Computed values

Compound & Symmetry & Case & experiment & Theory & Result \\
\hline
GaLaLi2O4 & I-42m, no. 121 & keeping the Li2LaAlO4 lattice & - & DFT-r2SCAN & calculated electronic band gap 5.03 eV \\
ZrGeO4 & Cmmm, no. 65 & - & ZrGeO4 (I41/a): volume 10.41 Å³/atom (diffraction) & DFT-PBEsol & mean atomic volume 11.1 Å³/atom \\